First-principles data

PBE gives In [R-3m, No. 166] a free-carrier plasma energy averaged over all directions of 9.960 eV, an ωp (basal plane) of 9.798 eV, an ωp ∥ c of 10.28 eV, a direction-averaged ρλ of 7.744 10⁻¹⁶ Ω m² and a bulk resistivity × MFP, basal plane of 8.006 10⁻¹⁶ Ω m². When In (I4/mmm) is measured, the plasma energy is 10.9 eV (unrestricted Drude plus two-Lorentz fit).

PBEsol gives CoCuAl2 [P4/mmm, No. 123] (remark: doubtful) a free-carrier plasma energy averaged over all directions of 5.449 eV and an ωp (basal plane) of 5.122 eV.

PBEsol predicts that cubic ReO3 has a free-carrier plasma energy averaged over all directions of 5.718 eV and a direction-averaged ρλ of 13.17 10⁻¹⁶ Ω m². In the lab, ReO3 (Pm-3m) shows a plasma energy of 5.5 eV.

PBEsol predicts that W3Ti [R-3m, No. 166] (remark: doubtful) has a free-carrier plasma energy averaged over all directions of 6.765 eV and an ωp ∥ c of 7.296 eV.

PBE+D3(BJ) predicts that HfTe2 [P-3m1] (remark: doubtful) has a free-carrier plasma energy averaged over all directions of 2.813 eV and an ωp ∥ c of 1.808 eV.

PBE gives La3PbC [Pm-3m] a free-carrier plasma energy averaged over all directions of 2.784 eV, a direction-averaged ρλ of 25.89 10⁻¹⁶ Ω m², a Poisson's ratio νH in the Hill approximation of 0.227, a polycrystalline longitudinal sound velocity of 3.936 km/s, an isotropic aggregate VS of 2.340 km/s and an elastic-constant Debye temperature TD of 251.6 K.

PBEsol predicts that B2 RhAl [Pm-3m] has a free-carrier plasma energy averaged over all directions of 4.908 eV, a direction-averaged ρλ of 17.10 10⁻¹⁶ Ω m², a Poisson's ratio νH in the Hill approximation of 0.297, a polycrystalline longitudinal sound velocity of 6.501 km/s, an isotropic aggregate VS of 3.496 km/s and an elastic-constant Debye temperature TD of 492.6 K.